Simulation summary

r2SCAN+rVV10 predicts that a neutral cobalt-site vacancy in VFeCoGa (F-43m) (32-site supercell, all Δμ = 0 relative to the elemental phases) (remark: doubtful) has a defect formation energy of 0.30 eV.
DFT (r2SCAN) gives cubic Laves phase TaCr2 a unit-cell edge length a of 6.893 Å. Experimentally, it has a = 6.96 Å (C15).
DFT-PBEsol predicts that La6IrP2Se3 (P-1) has an electronic DOS in a window of about ±0.4 eV centered on the Fermi energy of 0.514 states/eV per atom.
DFT (r2SCAN) predicts that Zn3TeSe2 (I2_12_12_1) has an electron band mass of 0.10 m_0.
r2SCAN-L predicts that Sb substituting for Te (site 3 of 3) in 1T'-TaTe2 (C2/m) (1 in 18) has an electronic DOS in a window of about ±0.4 eV centered on the Fermi energy of 0.431 states/eV per atom.
hybrid DFT (HSE06) predicts that Na2MnZrSe4 (P2/m) (remark: not the ground state) has a theoretical largest gap near EF of 0.666 eV, a theoretical E_LUMO − E_HOMO of 0.666 eV and a largest local magnetic moment (spin contribution) of 4.509 Bohr magnetons.
DFT (r2SCAN) gives Cd substituting for Fe in tetragonal Fe2B (I4/mcm) (1 in 16) a substitutional energy of 2.80 eV.
DFT-PBEsol gives a neutral antimony-site vacancy (9-fold site) in K2NaInSb2 (Cmce) (24-atom host supercell) (remark: doubtful: the moment doesn't fit the electron count, so bands are partly filled on this k-mesh) a total spin magnetic moment of the cell of 0.644 Bohr magnetons and a largest local magnetic moment (spin contribution) of 0.059 Bohr magnetons.
DFT (LDA) gives Ge substituting for Si (site 2 of 2) in Ti5Si4 (P41212) (1 in 16) an electronic DOS in a window of about ±0.4 eV centered on the Fermi energy of 0.646 states/eV per atom.
DFT (LDA) gives Hf4Se5Te3 (Pm) a theoretical Eg of 0.00 eV.
SG4 predicts that W substituting for Ti in Ti2GaN (P63/mmc) (1 in 16) has an electronic DOS in a window of about ±0.4 eV centered on the Fermi energy of 0.437 states/eV per atom.
hybrid DFT (HSE06) gives the (110) facet of Ti4Ru5Ge (P4/mmm) (film 8.6 angstroms in thickness) an electron work function of 4.58 eV.
DFT (r2SCAN) gives gold on the palladium site in A15 V3Pd (Pm-3n) (1/8 substitution) a unit-cell edge length a of 4.789 Å, a ⟨d⟩ from the doped site to its 12 NNs of 2.699 Å and a volumetric strain based on volume per atom of 0.481 %.
vdW-DF2 gives the (10-10) facet of Y3Ni2AuIn3 (P-62m) (film 6.5 angstroms in thickness) (remark: doubtful: it includes the strain energy of another functional's geometry) a surface energy γ of 0.96 J/m^2.
DFT-PBEsol gives BaGeOsO6 (P312) an electronic DOS in a window of about ±0.2 eV centered on the Fermi energy of 0.536 states/eV per atom, a G_VRH of 34.41 GPa, an E_Hill of 91.94 GPa, an elastic tensor component C11 of 212.2 GPa, an elastic tensor component C12 of 116.4 GPa and an elastic tensor component C13 of 50.51 GPa.
hybrid DFT (HSE06) gives the (11-20) facet of HfTiV2N4 (R3m) (film 6.0 angstroms in thickness) an electronic DOS in a window of about ±0.2 eV centered on the Fermi energy of 0.326 states/eV per atom.
r2SCAN+rVV10 predicts that Ga substituting for Al in WCrFeAl (F-43m) (1 in 8) (remark: doubtful: the cells may be in different spin or electronic states, so their differences needn't come from the stated change) has an electronic DOS in a window of about ±0.4 eV centered on the Fermi energy of 0.686 states/eV per atom, a spin polarisation near the Fermi level of -71.12 % and a largest local magnetic moment (spin contribution) of 1.417 Bohr magnetons.
MACE-MPA-0 (machine-learned potential) predicts that the (10-10) facet of Zr3Co2Cu3 (P-62m) (film 5.7 angstroms in thickness) has a surface energy γ of 2.10 J/m^2.
PBEsol+DMFT gives neutral tantalum on the niobium site in TaNbCo3Al3 (P4mm) (32-atom host supercell) a largest persistent d-electron local moment in the paramagnet of 0.370 Bohr magnetons and a largest instantaneous d-electron local moment of 1.744 Bohr magnetons.
DFT (r2SCAN) predicts that platinum on the silver site in AgGeTaO5 (C2/c) (1/4 substitution) has a substitutional energy of 2.90 eV.
DFT (LDA) predicts that FeCo3Ni8 (P-31m) has an electronic DOS in a window of about ±0.4 eV centered on the Fermi energy of 1.258 states/eV per atom, a spin polarisation near the Fermi level of -54.97 % and a largest local magnetic moment (spin contribution) of 2.599 Bohr magnetons.
HSE03 predicts that the (110) facet of In3Te (P4/mmm) (film 13.9 angstroms in thickness) (remark: doubtful: it includes the strain energy of another functional's geometry) has a surface energy γ of 0.27 J/m^2.
hybrid DFT (HSE06) predicts that CsH5P2O8 (P-1) has a theoretical largest gap near EF of 7.539 eV and a theoretical E_LUMO − E_HOMO of 7.539 eV.
DFT (LDA) predicts that tantalum on the niobium site in cubic Nb3Sn (1/24 substitution) (remark: doubtful: it includes the strain energy of another functional's geometry) has a substitutional energy of 0.18 eV.
DFT-PBEsol predicts that Sc2Se3 (Pnma) has a mean atomic volume of 20.3 A^3/atom.
DFT-PBEsol gives magnesium on the bismuth site in Sc4ZrNi2Bi (Fmmm) (1/4 substitution) an electronic DOS in a window of about ±0.4 eV centered on the Fermi energy of 1.160 states/eV per atom.
optB88-vdW gives zinc-blende AlP (F-43m) a theoretical Eg of 1.72 eV. When it is measured, the band gap is 2.5 eV (4 K, excitonic edge of the indirect gap).
PBEsol+D3(BJ) gives the (010) facet of Na2AgCl3 (Immm) (film 11.1 angstroms in thickness) (remark: doubtful: it includes the strain energy of another functional's geometry) a surface energy γ of 0.43 J/m^2.
MACE-MPA-0 (machine-learned potential) predicts that the (110) surface of BaCuAs (I41md) (9.4 Å film) has a surface energy γ of 0.55 J/m^2.
DFT-PBEsol gives EuAg4In8 (C2/m) a unit-cell edge length a of 11.49 Å, a lattice parameter b of 9.860 Å and a c-axis lattice parameter of 5.838 Å.
DFT (r2SCAN) gives the (111) facet of Se (Pm-3m) (film 12.9 angstroms in thickness) (remark: doubtful) an electronic DOS in a window of about ±0.2 eV centered on the Fermi energy of 0.435 states/eV per atom.
DFT-PBEsol predicts that the (110) facet of Ti2Nb2CN3 (P4/mmm) (film 4.3 angstroms in thickness) has an electron work function of 3.11 eV.